With MACE-MPA-0 (machine-learned potential), we obtain for CaLa$_{2}$ZrO$_{6}$ in P2$_{1}$/c a mean atomic volume of 14.9 Å3/atom.

Calculations on V$_{2}$MnSn$_{2}$Si$_{4}$ in C2 with PBEsol yield a mean atomic volume of 14.4 Å3/atom.

With r2SCAN, we obtain for CsHO in Pnma a mean atomic volume of 18.6 Å3/atom.

With PET-OMat-S (machine-learned potential), we obtain for Ta$_{3}$W$_{2}$Mo in P3m1 a mean atomic volume of 17.0 Å3/atom.

With rVV10, we obtain for C$_{14}$N$_{2}$H$_{6}$SeS in P1 a mean atomic volume of 11.3 Å3/atom.

Calculations on CrCo$_{5}$Ga$_{4}$ in P4/mmm with PET-OMat-S (machine-learned potential) yield a mean atomic volume of 11.9 Å3/atom.

Calculations on Ba$_{6}$Mg$_{2}$In in Fmmm with PET-OMat-S (machine-learned potential) yield a mean atomic volume of 49.1 Å3/atom.

Calculations on CuAg$_{3}$Mo$_{2}$Te$_{8}$ in F222 with rev-vdW-DF2 yield a mean atomic volume of 30.8 Å3/atom.

With PBEsol, we obtain for Sc$_{3}$Ir$_{2}$Zn in P4/mmm a mean atomic volume of 16.8 Å3/atom.

Calculations on Mg2Y in I41/amd with MEAM (force field) yield a mean atomic volume of 25.4 Å3/atom. Experiment gives Mg2Y (P63/mmc) a volume of 25.65 Å³/atom (diffraction).

Calculations on ordered Cd$_{0.2}$Hg$_{0.8}$Se$_{0.4}$S$_{0.6}$ in C2 with Stillinger-Weber (force field) yield a mean atomic volume of 26.2 Å3/atom.

Calculations on ordered Mo$_{0.5}$W$_{0.5}$Pt$_{2}$ in C2/m with EAM (force field) yield a mean atomic volume of 15.7 Å3/atom.

With rVV10, we obtain for CuGa2AsTe2 in F222 a mean atomic volume of 27.3 Å3/atom.

Calculations on PtPd$_{2}$Au in R$\bar{3}$m with PBEsol yield a mean atomic volume of 15.2 Å3/atom.

With r2SCAN, we obtain for ZnSiO$_{3}$ in Ibam (remark: doubtful: the cells may differ in a second way, such as a distortion that only some of them made, so their differences needn't come from the stated change) a mean atomic volume of 14.0 Å3/atom. In the lab, ZnSiO3 (C2/c) shows a volume of 11.05 Å³/atom (diffraction).

With r2SCAN, we obtain for BeSnPBi in Cc a mean atomic volume of 24.7 Å3/atom.

With PBEsol, we obtain for Na$_{4}$NiPtSe$_{4}$ in Cm a mean atomic volume of 21.7 Å3/atom.

With r2SCAN, we obtain for PbSn$_{4}$STe$_{4}$ in I4/mmm a mean atomic volume of 31.3 Å3/atom.

Calculations on TaCrN in P31m with SevenNet-0 (machine-learned potential) yield a mean atomic volume of 11.7 Å3/atom.

Calculations on Ca$_{2}$MgAg$_{3}$ in P$\bar{3}$m1 with r2SCAN+rVV10 yield a mean atomic volume of 22.4 Å3/atom.

With SevenNet-0+D3(BJ) (machine-learned potential), we obtain for ordered Ba$_{0.5}$Sr$_{0.5}$Tl$_{2}$O$_{2}$ in P2/m a mean atomic volume of 22.1 Å3/atom.

With HSE06, we obtain for wolframite-type InVO4 in P2/c a mean atomic volume of 10.9 Å3/atom. In the lab, InVO4 (Cmcm) shows a volume of 13.53 Å³/atom (diffraction).

With r2SCAN, we obtain for CrMo3Fe2 in Amm2 (remark: doubtful) a mean atomic volume of 13.8 Å3/atom.

Calculations on TaNi$_{2}$S$_{3}$ in P2$_{1}$/m with r2SCAN+D3(BJ) yield a mean atomic volume of 16.8 Å3/atom.